Simulation summary

hexagonal LiNbO2 (lithium niobium oxide) (P63/mmc)
functional: r²SCANh
computed Eg^dir: 2.390 eV

orthorhombic ScLuTe3 (scandium lutetium telluride) (Cmc21)
functional: optB88-vdW
computed Eg^dir: 0.730 eV

orthorhombic Sc2S2Se (Immm)
functional: optB88-vdW
average volume per atom: 22.8 Å3/atom

Si5C (P-6m2)
functional: GFN1-xTB (tight binding)
remark: without LO-TO splitting
highest Γ-point phonon frequency: 649 1/cm

monoclinic Pb4Hg2S3Se3 (C2/m)
functional: LAK
remark: doubtful: it includes the strain energy of another functional's geometry
formation enthalpy: -0.42 eV per atom

Sn3C (Imm2)
functional: PBEsol
formation enthalpy: 0.50 eV per atom

tetragonal intermetallic SrIrSn (P4/nmm)
functional: r2SCAN
density: 8.607 g/cc
⟨dNN⟩: 2.882 angstrom
unit-cell parameter a: 4.511 angstrom
unit-cell parameter c: 7.557 angstrom
mean bond length between the Ir site and its 4 nearest neighbours: 2.689 angstrom

LiAlTe2 (P-3m1)
functional: r²SCAN+SOC
remark: doubtful: it includes the strain energy of another functional's geometry
formation enthalpy: -0.73 eV per atom

monoclinic ZrMo2O8 (zirconium molybdenum oxide) (C2/m)
functional: HSE06+D3(BJ)
lowest zone-centre optic mode frequency (negative when imaginary): 58.98 1/cm

GaAlInBP4 (Pm)
functional: PET-OMat-S+D3(BJ) (machine-learned potential)
highest Γ-point phonon frequency of the simulation cell: 678.5 1/cm
ΔE_mix vs. Pm GaAl2BP4 and Pm GaIn2BP4: -8.777 meV atom⁻¹

rhombohedral CsNbCl6 (cesium niobium chloride) (R-3), under 8 GPa
functional: HSE06
remark: without LO-TO splitting
highest Γ-point phonon frequency: 404 1/cm

cubic intermetallic CeAg2Cd (Fm-3m), in the CeAg2In lattice
functional: PBEsol
magnetization M: 0.18 μB per atom

monoclinic Ag2CaSiSSe3 (Cm)
functional: PBEsol
direction-averaged hole mass mh (harmonic mean): 0.570 m₀

CaFeS2O8 (C2/m)
functional: r2SCAN
average volume per atom: 12.6 Å3/atom

orthorhombic Ba2In2O5, uniaxial [100] strain of +1.2%
functional: HSE06
computed Eg^dir: 2.141 eV
measured: Ba2In2O5 (Ima2): optical gap = 2.94 eV (at an unstated temperature, by diffuse reflectance spectroscopy, on a polycrystal)

tetragonal TiPd2Sb (titanium palladium antimonide) (P4/mmm)
functional: PET-OMAD-S (machine-learned potential)
average volume per atom: 16.3 Å3/atom

K3PS4 (I-43m)
functional: HSE06+BSE
lowest direct exciton binding energy: 1.007 eV
index of refraction at 589 nm (excitons included): 2.084

tetragonal Fr2AsIBr4 (I4mm)
functional: HSE06
computed Eg^dir: 3.450 eV
direction-averaged hole mass mh (harmonic mean): 2.487 m₀
modulus of rigidity (Hill average): 4.48 GPa
polycrystalline Young's modulus (Hill): 11.34 GPa
elastic stiffness coefficient c11: 13.58 GPa
elastic stiffness coefficient c12: 4.55 GPa

HfPt2Ga (P63/mmc)
functional: r2SCAN
average volume per atom: 17.0 Å3/atom

rhombohedral intermetallic PtNi3 (R-3m)
functional: EAM (force field)
average volume per atom: 11.8 Å3/atom

η-AuSn4 (Ccce)
functional: optB88-vdW
average volume per atom: 27.1 Å3/atom
measured: AuSn4 (Aea2): volume = 24.84 Å³/atom (diffraction)

Zr2CuAs4 (P-4m2), -0.75% biaxial strain in the (001) plane
functional: HSE06
average volume per atom: 18.3 Å3/atom

CdHg3Se3Te (R3m)
functional: PBEsol
remark: without LO-TO splitting
highest Γ-point phonon frequency: 173 1/cm

hexagonal intermetallic HfZr2 (P6/mmm)
functional: HISS
lowest zone-centre optic mode frequency (negative when imaginary): 99.31 1/cm